Simulation summary

Compound & Symmetry & System & Method & Remark & Result & experiment \\
\hline
intermetallic Ir$_{2}$AgZn$_{3}$ & Cmmm & - & DFT-PBEsol & - & elastic Debye temperature 318.9 K & - \\
Au1 La2 Li1 O2 Se2 & P-4m2 & - & DFT-PBEsol & - & elastic constant C13 52.33 GPa; elastic constant C33 88.46 GPa; elastic constant C44 27.76 GPa; Poisson's ratio (Hill average) 0.302; longitudinal speed of sound in a polycrystal 4.011 km/s; transverse speed of sound in a polycrystal 2.135 km/s & - \\
alpha-SnS & Pnma & -1.5% biaxial strain in the (001) plane & DFT-PBEsol & doubtful: it relaxed to a cell whose proportions differ from the given one's by over 8% & computed smallest direct gap 0.598 eV & unstrained SnS (alpha-SnS, orthorhombic Pnma): smallest direct gap 1.39 eV (single crystal, 27 K, spectroscopic ellipsometry) \\
cesium potassium gold phosphide (CsKAuP) & P2$_{1}$/m & - & DFT (r2SCAN) & - & computed band gap 1.01 eV & - \\
Cu3Au-type Pt$_{3}$Sn & - & +1% isotropic strain within the (001) plane & r2SCAN+SOC & - & volume 16.4 Å³/atom & unstrained Pt3Sn (Pm-3m): volume 16.00 Å³/atom (diffraction) \\
C1 Hf1 N3 Zr3 & Pm-3m & - & DFT-PBEsol & - & formation energy -1.70 eV/atom & - \\
Ag2SrGeCl6 & R3 & - & WC & - & mean electron effective mass 1.22 m_e & - \\
La2AsTe & P4/mmm & - & PET-OMAD-S (machine-learned potential) & - & shear modulus (Hill average) 17.22 GPa; Young's modulus (Hill average) 47.57 GPa; elastic constant C11 93.41 GPa; elastic constant C12 84.87 GPa; elastic constant C13 21.08 GPa; elastic constant C33 158.1 GPa & - \\
intermetallic Sc$_{2}$CoIn & P4/mmm & -1.5% isotropic strain within the (100) plane & hybrid DFT (HSE06) & without LO-TO splitting & highest zone-center phonon frequency 267 cm-1 & - \\
cadmium zinc selenide (CdZn$_{2}$Se$_{3}$) & Imm2 & - & DFT (r2SCAN) & without LO-TO splitting & highest zone-center phonon frequency 216 cm-1 & - \\
Y2Ag2Sn & P2/m & - & GAM & doubtful: it relaxed to a cell whose proportions differ from the given one's by over 8% & density of states within about 0.4 eV of the Fermi level 0.728 states/eV per atom & - \\
intermetallic ScCo$_{4}$Zn & F-43m & - & hybrid DFT (HSE06) & - & lowest optical phonon at the zone centre (negative if imaginary) 116.2 cm⁻¹ & - \\
Cl1 K3 O1 & P4/mbm & - & DFT (r2SCAN) & - & volume 26.7 Å³/atom & - \\
strontium nickel silicide (SrNi$_{2}$Si) & R-3m & - & DFT-PBEsol & - & bulk modulus 85 GPa & - \\
Ge2 S5 Sn1 Te1 & P1 & - & HSE06+D3(BJ) & - & computed band gap 0.99 eV & - \\
Sc2Se3 & Pnma & +3% biaxial strain in the (001) plane & vdW-DF3-opt1 & - & energy relative to the unstrained cell 15.16 meV/atom; mean in-plane stress, positive in tension 3.856 GPa & - \\
intermetallic PdAuAgIn & P4$_{2}$/mmc & - & hybrid DFT (HSE06) & doubtful: the k-mesh, or the interpolation on it, may be too coarse & density of states within about 0.2 eV of the Fermi level 0.402 states/eV per atom & - \\
calcium cobalt ruthenium germanide (CaCoRuGe$_{2}$) & I-4m2 & - & DFT (r2SCAN) & - & resistivity times mean free path, ρλ (along c) 11.78 10⁻¹⁶ Ω m² & - \\
MgCuO2 & No. 67 & -1.5% uniaxial strain parallel to [010] & DFT-PBEsol & - & volume 9.3 Å³/atom & - \\
TiGeO4 & I-4m2 & +2% biaxial strain in the (001) plane, other dimensions held & DFT (LDA) & - & computed smallest direct gap 2.492 eV & - \\
Ba2Sr2AsSe2I & P2/m & - & hybrid DFT (HSE06) & - & density 4.648 g/cm³; mean distance to the nearest neighbour 3.222 Å; lattice constant a 8.042 Å; lattice constant b 4.675 Å; lattice constant c 8.118 Å; β of the conventional cell 108.6 ° & - \\
sodium scandium sulfide (NaScS$_{2}$) & R-3m & - & PET-OMAD-S (machine-learned potential) & - & volume 19.7 Å³/atom & - \\
Bi1 Br1 Ca4 Te2 & I4/mmm & under 2 GPa & DFT (r2SCAN) & without LO-TO splitting & highest zone-center phonon frequency 194 cm-1 & - \\
Al1 P1 Si1 & R3m & - & PBEsol on HSE06 bands + SOC & - & hole mobility at 300 K (along c) 78.34 cm²/(V s); hole mobility at 300 K (in the strained plane, on average) 165.8 cm²/(V s); hole mobility at 300 K (normal to the strained plane) 253.3 cm²/(V s) & - \\
cesium magnesium chloride (Cs$_{2}$MgCl$_{4}$) & I4/mmm & - & BLYP+D3(BJ) & - & mean electronic relative permittivity 2.693; long-wavelength refractive index (mean over directions) 1.641; birefringence (extraordinary less ordinary index) -0.011 & - \\
Cd4 Se1 Te5 Zn2 & Cm & - & DFT-PBEsol & - & longitudinal speed of sound in a polycrystal 3.405 km/s; transverse speed of sound in a polycrystal 1.691 km/s; elastic Debye temperature 179.9 K & - \\
intermetallic Ru$_{4}$NiAu & P4/mmm & - & DFT-PBEsol & - & transverse speed of sound in a polycrystal 3.076 km/s; elastic Debye temperature 428.5 K & - \\
BaLiCuSi & R3m & on the lattice of BaPdCuSi & MS-B86bl & - & density of states within about 0.2 eV of the Fermi level 0.396 states/eV per atom; mean Fermi velocity 4.726 10⁵ m/s & - \\
rubidium lanthanum indium bromide (RbLaIn$_{2}$Br$_{6}$) & R3 & - & DFT (r2SCAN) & - & volume 41.4 Å³/atom & - \\
Bi1 Sb2 Sc1 Se2 Te4 & Pm & (010) plane strained biaxially by +1.5%, remaining dimensions unchanged & r2SCAN+D3(BJ) & - & mean distance to the nearest neighbour 2.855 Å; shortest distance from Bi to its first shell of neighbours 2.976 Å; longest distance from Bi to its first shell of neighbours 3.274 Å & - \\
GaB4As3Sb2 & R3m & - & DFT (r2SCAN) & - & volume 18.0 Å³/atom & - \\
Cl1 S2 Sb1 Sr1 & C2/m & - & DFT (r2SCAN) & - & mean distance from the Sb site to its 5 nearest neighbours 2.762 Å & - \\